Calculated properties

We ran MACE-MPA-0 (machine-learned potential) on In2GaAlO6 (P-6m2, no. 187) ((0001) in-plane biaxial strain of +1%) and found that its softest optical mode frequency at q = 0 (negative if unstable) is 86.81 1/cm.
When ZrPdTe2S2 (P2/m, no. 10) is calculated with AM05 (remark: doubtful: it includes the strain energy of another functional's geometry), the heat of formation is -0.58 eV per atom.
When HfZrSi2O8 (P1, no. 1) is calculated with GGA-PBE, the heat of formation is -3.06 eV per atom.
We ran PET-OMat-S (machine-learned potential) on LiTiV2O6 (Cm, no. 8) ((100) in-plane biaxial strain of -1.6%) and found that its V/N is 10.8 Å³/atom.
When ordered Cd0.8Zn0.2Se (I-4m2, no. 119) (+0.8% uniaxial strain parallel to [001]) is calculated with r²SCAN, the lattice parameter a is 4.243 Å, the unit cell dimension c is 30.68 Å, the crystal density is 5.471 g cm⁻³, the ⟨d_NN⟩ is 2.603 Å, the minimum distance from Zn to its nearest neighbors is 2.494 Å and the d_max from Zn to its first coordination shell is 2.494 Å.
In experiments on NaReO4 (I41/a), the density is 5.39 g/cm³ and a = 5.36, c = 11.72 Å (scheelite type). We ran GGA-PBE on NaReO4 (I4_1/a, no. 88) and found that its crystal density is 5.074 g cm⁻³, its lattice parameter a is 5.504 Å, its unit cell dimension c is 11.81 Å and its average of the 8 shortest interatomic distances from the Na site is 2.647 Å.
When a two-dimensional crystal of ordered InSe0.5S0.5 (uniaxial strain of +2% in the sheet plane, transverse to the shortest primitive vector) is calculated with GGA-PBEsol (remark: without LO-TO splitting), the top zone-centre optical mode is 284 1/cm.
When a sheet of W2MoS4Se2 (+1% biaxial strain in its plane) is calculated with RPBE (remark: doubtful), the E_vac − E_CBM is 4.12 eV.
We ran SCAN on AgFeOSe (R3m, no. 160) and found that its net magnetization is 1.08 Bohr magnetons per atom.
When CoNi3Cu8 (Pm-3m) (-1.2% biaxial strain in the (110) plane) is calculated with GGA-PBE, the crystal density is 7.443 g cm⁻³, the ⟨d_NN⟩ is 2.370 Å, the minimum distance from Co to its nearest neighbors is 2.381 Å, the d_max from Co to its first coordination shell is 2.396 Å and the out-of-plane strain normal to (110) is 1.876 %.
When tetragonal CaTiO3 (I4/mcm, no. 140) (-3% uniaxial strain parallel to [110]) is calculated with GLLB-SC (remark: doubtful), the average electron effective mass is 1.00 m0.
When BaSrTi2O6 (P4/mmm, no. 123) ((100) in-plane biaxial strain of +1.2%) is calculated with CHGNet 0.3.0 (machine-learned potential), the strain energy per atom is 3.030 meV per atom and the average of the two in-plane principal stresses (tension taken as positive) is 3.170 GPa.
When ordered HgS0.5Se0.5 (Cm, no. 8) is calculated with PET-OMAD-S (machine-learned potential) (remark: without LO-TO splitting), the top zone-centre optical mode is 259 1/cm.
We ran GGA-PBEsol on a two-dimensional crystal of SnSSe (constrained to the WSSe lattice) and found that its DOS within ~0.2 eV of E_F is 0.599 states/eV per atom.
We ran LAK on CaIn (Pm-3m, no. 221) and found that its DOS within ~0.2 eV of E_F is 0.430 states/eV per atom and its ⟨v_F⟩ is 9.782 10⁵ m/s.
When Ba2BiTaO6 (P4/mmm, no. 123) is calculated with SevenNet-0 (machine-learned potential), the V/N is 16.3 Å³/atom.
We ran DFT-LDA on KBaZrNbO6 (F-43m) (-0.8% biaxial strain in the (001) plane) and found that its average electron effective mass is 0.45 m0.
We ran r²SCAN on In2PAs (P-4m2) and found that its bulk modulus is 63 GPa.
In experiments on GaAlO3 (alloy, R-3c), the band gap is 6.45 eV (film, XPS energy-loss onset). We ran r²SCAN on GaAlO3 (Cm, no. 8) and found that its calculated smallest valence-to-conduction band gap at the same k-point is 4.034 eV.
We ran PET-OMAD-S (machine-learned potential) on ScTe (F-43m) and found that its heat of formation is -0.74 eV per atom.
When unstrained RuGe (B20 cubic, P213) is measured, the band gap is 0.15 eV (ceramic, electrical resistivity). When FeSi-type RuGe (+2% (111) biaxial strain, out-of-plane dimension fixed) is calculated with mBJ (remark: doubtful: the gap is so narrow that the bands may be crossed or inverted), the calculated band gap is 0.14 eV.
We ran GGA-PBEsol on a sheet of AlGa5Se6 (-1.5% biaxial strain in its plane) and found that its calculated band gap is 2.19 eV.
When Mo2Ni (Fm-3m, no. 225) is calculated with GGA-PBE, the DOS within ~0.2 eV of E_F is 1.329 states/eV per atom.
We ran r²SCAN on SnZnO2 (R3m) and found that its V/N is 14.9 Å³/atom.